DFT results

With PET-OMat-S (machine-learned potential), we obtain for Hf2V2C3N [Pmmm] a wavenumber of the lowest-lying optical phonon at the Brillouin zone centre (negative if imaginary) of 125.1 cm⁻¹.
Calculations on barium zinc tungstate [Fm-3m] (+2.4% isotropic strain within the (110) plane) with PET-OMAD-S (machine-learned potential) yield a wavenumber of the lowest-lying optical phonon at the Brillouin zone centre (negative if imaginary) of 86.91 cm⁻¹.
Calculations on wurtzite magnesium telluride [P6_3mc] with HSE06 hybrid DFT yield a wavenumber of the lowest-lying optical phonon at the Brillouin zone centre (negative if imaginary) of 41.30 cm⁻¹.
Calculations on LaLiSTe [R-3m] (biaxially strained by +1.5% in the (10-10) plane, cell otherwise fixed) with DFT (PBEsol) yield a wavenumber of the lowest-lying optical phonon at the Brillouin zone centre (negative if imaginary) of 51.29 cm⁻¹.
Calculations on Li2HgCl3I [P1] with PET-OMat-S (machine-learned potential) yield a wavenumber of the lowest-lying optical phonon at the Brillouin zone centre (negative if imaginary) of 36.91 cm⁻¹.
Calculations on Sn2MgO2Cl2 [C2/m] with rVV10 yield a wavenumber of the lowest-lying optical phonon at the Brillouin zone centre (negative if imaginary) of 83.70 cm⁻¹.
With r²SCAN+D3(BJ), we obtain for AuS2I [C222_1] a wavenumber of the lowest-lying optical phonon at the Brillouin zone centre (negative if imaginary) of 27.93 cm⁻¹.
Calculations on Ba2Zn3S5 [Cmmm] with r2SCAN meta-GGA yield a wavenumber of the lowest-lying optical phonon at the Brillouin zone centre (negative if imaginary) of -93.24 cm⁻¹.
Calculations on CaO2 [Cmcm] (+1.5% biaxial strain in the (001) plane) with r2SCAN meta-GGA yield a wavenumber of the lowest-lying optical phonon at the Brillouin zone centre (negative if imaginary) of 29.72 cm⁻¹.
With SevenNet-0+D3(BJ) (machine-learned potential), we obtain for the potassium aluminum tin oxide KAlSnO4 [I-4] a wavenumber of the lowest-lying optical phonon at the Brillouin zone centre (negative if imaginary) of 91.01 cm⁻¹.
Calculations on Al4As3Sb [Amm2] with DFT (PBEsol) yield a wavenumber of the lowest-lying optical phonon at the Brillouin zone centre (negative if imaginary) of 51.91 cm⁻¹.
With DFT (PBEsol), we obtain for the lithium titanium carbide LiTi2C [R3m] a wavenumber of the lowest-lying optical phonon at the Brillouin zone centre (negative if imaginary) of 126.6 cm⁻¹.
With r2SCAN meta-GGA, we obtain for w-boron nitride [P6_3mc] (sheared by +1.12% between the [1-100] and [11-20] axes) a wavenumber of the lowest-lying optical phonon at the Brillouin zone centre (negative if imaginary) of 486.8 cm⁻¹, an orientationally averaged electronic relative permittivity ε_r,∞ of 4.463 and a static refractive index n(0) averaged over directions of 2.112. When unstrained BN (F-43m) is measured, the electronic permittivity is 4.5. When unstrained BN (phase not stated) is measured, the refractive index is 2.1.
With DFT (PBEsol), we obtain for NiZrF6 [Fm-3m] (-0.75% biaxial strain in the (001) plane) a wavenumber of the lowest-lying optical phonon at the Brillouin zone centre (negative if imaginary) of -53.73 cm⁻¹.
With HSE06 hybrid DFT, we obtain for intermetallic TiCu2Al [Fm-3m] (uniaxial ε_[110] = +3%, ε_⊥ = 0) a wavenumber of the lowest-lying optical phonon at the Brillouin zone centre (negative if imaginary) of 127.9 cm⁻¹.
Calculations on BeZn3S4 [P3m1] with DFT (PBEsol) yield a wavenumber of the lowest-lying optical phonon at the Brillouin zone centre (negative if imaginary) of 59.36 cm⁻¹, an orientationally averaged electronic relative permittivity ε_r,∞ of 5.853, a mean phonon thermal conductivity κ_ph at a temperature of 300 K of 22.39 W m-1 K-1, an in-plane (⊥ c) lattice thermal conductivity at room temperature of 23.61 W m-1 K-1, a c-axis lattice thermal conductivity at room temperature of 19.95 W m-1 K-1 and a direction-averaged lattice contribution to the thermal conductivity at room temperature with every element isotopically pure of 23.90 W m-1 K-1.
Calculations on Cd3Zn2Se2Te3 [Imm2] (biaxially strained by +2% in the (010) plane, cell otherwise fixed) with DFT (PBEsol) yield a wavenumber of the lowest-lying optical phonon at the Brillouin zone centre (negative if imaginary) of 31.18 cm⁻¹.
Calculations on the barium nickel zinc bromide BaNiZnBr6 [P312] with r2SCAN meta-GGA yield a wavenumber of the lowest-lying optical phonon at the Brillouin zone centre (negative if imaginary) of 42.57 cm⁻¹.
With DFT (PBEsol), we obtain for intermetallic Pd4Au [Immm] (+1.5% isotropic strain within the (010) plane) a wavenumber of the lowest-lying optical phonon at the Brillouin zone centre (negative if imaginary) of 70.71 cm⁻¹.
Calculations on orthorhombic tridymite (silica) [C222_1] (+2% isotropic strain within the (100) plane) with DFT (PBEsol) yield a wavenumber of the lowest-lying optical phonon at the Brillouin zone centre (negative if imaginary) of 11.13 cm⁻¹.
With DFT (PBEsol), we obtain for intermetallic ZrIr2 [Cmmm] a wavenumber of the lowest-lying optical phonon at the Brillouin zone centre (negative if imaginary) of 87.42 cm⁻¹.
Calculations on Cs4BeSb2 [R-3m] with HSE06 hybrid DFT yield a wavenumber of the lowest-lying optical phonon at the Brillouin zone centre (negative if imaginary) of 24.14 cm⁻¹.
Calculations on CH5NO2 [Pc] with PET-MAD-S 1.6+D3(BJ) (machine-learned potential) yield a wavenumber of the lowest-lying optical phonon at the Brillouin zone centre (negative if imaginary) of 53.60 cm⁻¹.
With BEEF-vdW, we obtain for Na2MgCdAs2 [P-4m2] a wavenumber of the lowest-lying optical phonon at the Brillouin zone centre (negative if imaginary) of -119.2 cm⁻¹.